Computed values

Compound  Symmetry  Method  Result  expt.
tetragonal BaCa₇W₈O₃₂ (barium calcium tungsten oxide)  P4̄, tetragonal  r2SCAN, quasi-harmonic to first order  αV/3 at 300 K (r2SCAN) 13.0 ×10⁻⁶ K⁻¹; average linear thermal expansion coefficient from 300 to 1000 K calculated with r2SCAN 14.2 ×10⁻⁶ K⁻¹; r2SCAN Grüneisen parameter γ at 300 K 1.28; (∂P/∂T)_V at 300 K (r2SCAN) 2.97 MPa/K  -
α-diiron trioxide  -  r2SCAN, quasi-harmonic to first order  αV/3 at 300 K (r2SCAN) 8.0 ×10⁻⁶ K⁻¹; average linear thermal expansion coefficient from 300 to 1000 K calculated with r2SCAN 9.5 ×10⁻⁶ K⁻¹; r2SCAN Grüneisen parameter γ at 300 K 1.53; (∂P/∂T)_V at 300 K (r2SCAN) 4.93 MPa/K  linear thermal expansion coefficient = 8 10⁻⁶/K (α), Grüneisen parameter = 1.99 (hematite, 298 K)
LiMg7B16  P6/mmm  r2SCAN, quasi-harmonic to first order  αV/3 at 300 K (r2SCAN) 9.3 ×10⁻⁶ K⁻¹; average linear thermal expansion coefficient from 300 to 1000 K calculated with r2SCAN 12.0 ×10⁻⁶ K⁻¹; r2SCAN Grüneisen parameter γ at 300 K 1.33; (∂P/∂T)_V at 300 K (r2SCAN) 3.80 MPa/K  -
tetragonal Ti-W-Au compound Ti₄W₈Au₃  I4/mmm, tetragonal  r2SCAN, quasi-harmonic to first order  αV/3 at 300 K (r2SCAN) 6.8 ×10⁻⁶ K⁻¹; average linear thermal expansion coefficient from 300 to 1000 K calculated with r2SCAN 7.1 ×10⁻⁶ K⁻¹; r2SCAN Grüneisen parameter γ at 300 K 1.84; (∂P/∂T)_V at 300 K (r2SCAN) 4.50 MPa/K  -
α-zirconium monosilicide  -  r2SCAN, quasi-harmonic to first order  αV/3 at 300 K (r2SCAN) 7.4 ×10⁻⁶ K⁻¹; average linear thermal expansion coefficient from 300 to 1000 K calculated with r2SCAN 8.2 ×10⁻⁶ K⁻¹; r2SCAN Grüneisen parameter γ at 300 K 1.57; (∂P/∂T)_V at 300 K (r2SCAN) 3.25 MPa/K  ZrSi (phase not stated): linear thermal expansion coefficient = 8.3 10⁻⁶/K
Lu2RuAl  P4/mmm  r2SCAN, quasi-harmonic to first order  αV/3 at 300 K (r2SCAN) 9.2 ×10⁻⁶ K⁻¹; average linear thermal expansion coefficient from 300 to 1000 K calculated with r2SCAN 9.6 ×10⁻⁶ K⁻¹; r2SCAN Grüneisen parameter γ at 300 K 1.30; (∂P/∂T)_V at 300 K (r2SCAN) 2.58 MPa/K; linear thermal expansion coefficient along the a axis at 300 K (r2SCAN) 6.7 ×10⁻⁶ K⁻¹; linear thermal expansion coefficient along the b axis at 300 K (r2SCAN) 6.7 ×10⁻⁶ K⁻¹  -
hexagonal Al₃TaN₄ (aluminum tantalum nitride)  P6₃/mmc, hexagonal  r2SCAN, quasi-harmonic to first order  αV/3 at 300 K (r2SCAN) 6.4 ×10⁻⁶ K⁻¹; average linear thermal expansion coefficient from 300 to 1000 K calculated with r2SCAN 8.2 ×10⁻⁶ K⁻¹; r2SCAN Grüneisen parameter γ at 300 K 1.76; (∂P/∂T)_V at 300 K (r2SCAN) 5.53 MPa/K; linear thermal expansion coefficient along the a axis at 300 K (r2SCAN) 6.1 ×10⁻⁶ K⁻¹; linear thermal expansion coefficient along the b axis at 300 K (r2SCAN) 6.1 ×10⁻⁶ K⁻¹  -
orthorhombic manganese(IV) oxide  Pbca, orthorhombic  r2SCAN, quasi-harmonic to first order  αV/3 at 300 K (r2SCAN) 4.8 ×10⁻⁶ K⁻¹; average linear thermal expansion coefficient from 300 to 1000 K calculated with r2SCAN 6.4 ×10⁻⁶ K⁻¹; r2SCAN Grüneisen parameter γ at 300 K 1.00; (∂P/∂T)_V at 300 K (r2SCAN) 3.01 MPa/K  MnO2 (P42/mnm): linear thermal expansion coefficient = 8.53 10⁻⁶/K (powder, 298 to 673 K, high-temperature in situ X-ray diffraction in air)
normal spinel dimagnesium titanate  -  r2SCAN, quasi-harmonic to first order  αV/3 at 300 K (r2SCAN) 7.2 ×10⁻⁶ K⁻¹; average linear thermal expansion coefficient from 300 to 1000 K calculated with r2SCAN 9.0 ×10⁻⁶ K⁻¹; r2SCAN Grüneisen parameter γ at 300 K 1.22; (∂P/∂T)_V at 300 K (r2SCAN) 3.48 MPa/K  linear thermal expansion coefficient = 9.2 10⁻⁶/K (qandilite, powder, 298 K, 25 C term of polynomial fit to lattice parameters over 25-890 C, high-temperature neutron diffraction)